Simulation summary

With SevenNet-0 (machine-learned potential), we obtain for Zr4Nb2Fe3Zn3 intermetallic (space group C2/m) an average volume per atom of 17 Å³ per atom. With SevenNet-0 (machine-learned potential), we obtain for monoclinic TaInO4 an average volume per atom of 13 Å³ per atom. As measured, it has a volume of 11.98 Å³/atom (diffraction). With SevenNet-l3i5 (machine-learned potential), we obtain for SnGeSc4Te8 (space group C222) an average volume per atom of 31 Å³ per atom. With EAM (force field), we obtain for Cu3Al5 (space group C2/m) an average volume per atom of 13 Å³ per atom. With r2SCAN meta-GGA, we obtain for K2NaLiAg4I8 (space group P222) an average volume per atom of 37 Å³ per atom. Calculations on sodium palladium chloride (Na2PdCl6) (space group R-3) with SevenNet-0+D3(BJ) (machine-learned potential) yield an average volume per atom of 23 Å³ per atom. Calculations on Y2RuIn3 intermetallic (space group P63/mmc) with r2SCAN meta-GGA yield an average volume per atom of 22 Å³ per atom. With PET-OMat-S (machine-learned potential), we obtain for Ta3Mo3C4 (space group P4mm) an average volume per atom of 12 Å³ per atom. Calculations on CsClF (space group I4/mmm) with DFT (PBEsol) yield an average volume per atom of 28 Å³ per atom. With DFT (PBEsol), we obtain for RaIrPtSe2O4 (space group C2) an average volume per atom of 19 Å³ per atom. Calculations on HfAl2Ga intermetallic (space group F222) with DFT-LDA yield an average volume per atom of 16 Å³ per atom. With DFT (PBEsol), we obtain for Ca4CdAg3 intermetallic (space group Im-3m) an average volume per atom of 25 Å³ per atom. With r2SCAN+rVV10, we obtain for YZr4Ru5 intermetallic (space group P4/mmm) an average volume per atom of 18 Å³ per atom. Calculations on CaBe2Ge2-type Ir2TbSi2 with r2SCAN meta-GGA yield an average volume per atom of 17 Å³ per atom. As measured, Ir2TbSi2 (I4/mmm) has a volume of 16.22 Å³/atom (diffraction). With DFT (PBEsol), we obtain for ordered Ag2Te0.5Se2.5 (space group I4/m) an average volume per atom of 21 Å³ per atom. With DFT (PBEsol), we obtain for K2TeBr4I2 (space group C2/m) an average volume per atom of 36 Å³ per atom.